Simulation summary

At the MS1 level, NbCo2Fe (space group P4/mmm) (remark: not the ground state) shows a net magnetization of 1.5 μB/atom.

At the HSE06 level, NbCrO3 (space group R-3c, No. 167) shows a net magnetization of 1.0 μB/atom.

At the LDA (VWN) level, Cr2Ti2HfN5 (space group R3m, No. 160) shows a net magnetization of 0.4 μB/atom.

According to r²SCAN, CoZnO2 (space group Pmmm, No. 47) has a net magnetization of 0.0 μB/atom.

At the LDA+U level, FeN (space group I4/mmm, No. 139) shows a net magnetization of 0.0 μB/atom.

According to r²SCAN, Pd7Fe2 (space group Fmmm, No. 69) (magnetic moments reversed on every other (010) plane) has a net magnetization of 0.0 μB/atom.

According to r²SCAN, Heusler AlCo2Nb (space group Fm-3m, No. 225) has a net magnetization of 0.5 μB/atom. When it is measured, the saturation moment per atom is 0.3375 μB.

According to vdW-DF2, PbFe2Si (space group P4/mmm, No. 123) has a net magnetization of 0.9 μB/atom.

At the PBEsol level, CrAgTe2 (space group R-3m, No. 166) shows a net magnetization of 0.8 μB/atom.

According to r²SCAN, FeSr2AsO6 (space group I4/m, No. 87) (magnetic moments reversed on every other (001) plane) has a net magnetization of 0.0 μB/atom.

According to PBEsol, Ti2ZrCr2CN4 (space group Imm2, No. 44) has a net magnetization of 0.4 μB/atom.

At the HSE12s level, GaNiCoTa (space group P-42m, No. 111) shows a net magnetization of 0.5 μB/atom.

At the SOGGA level, CrRb3Te4 (space group I-43m, No. 217) ((001)-plane biaxial strain: -1%) shows a net magnetization of 0.1 μB/atom.

According to rVV10, C2CuN2Se2 (space group C2/m, No. 12) (at 0.5 GPa) (remark: doubtful) has a net magnetization of 0.0 μB/atom.

At the r2SCAN-L level, VMg4O5 (space group I4/m, No. 87) (++− spin pattern) shows a net magnetization of 0.1 μB/atom.

At the r2SCAN+rVV10 level, CuIrO4 (space group Cmmm, No. 65) shows a net magnetization of 0.2 μB/atom.

According to LDA, Mn3Al5 (space group P4/mmm) has a net magnetization of 0.4 μB/atom.

At the SCAN+rVV10 level, ordered SrCuCrTe0.5S2.5 (space group Pm, No. 6) shows a net magnetization of 0.5 μB/atom.

According to LDA, CoIrOs4Si2 (space group P-4m2, No. 115) (fixed Mo4IrCoSi2 cell) has a net magnetization of 0.2 μB/atom.

According to PBEsol+SOC, Al2CoSO8 (space group Cmmm, No. 65) has a net magnetization of 0.1 μB/atom.

According to N12, PdPt4FeAs (space group P4/mmm, No. 123) has a net magnetization of 0.0 μB/atom.

According to r²SCAN, Co4Ag (space group I4/m, No. 87) ((001)-plane biaxial strain: -3%) has a net magnetization of 1.5 μB/atom.

At the PBEsol+U level, ilmenite-type MnGeO3 (-1.5% biaxial strain in (0001), no Poisson relaxation) shows a net magnetization of 0.0 μB/atom.

According to TASK, CrRbS2O8 (space group P-3, No. 147) (+3.6% shear, axes [0001] and [1-100]) has a net magnetization of 0.2 μB/atom. In the lab, unstrained CrRbS2O8 (P-3) shows a saturation moment per atom of 0.25 μB (powder, 1.8 K, magnetisation against field).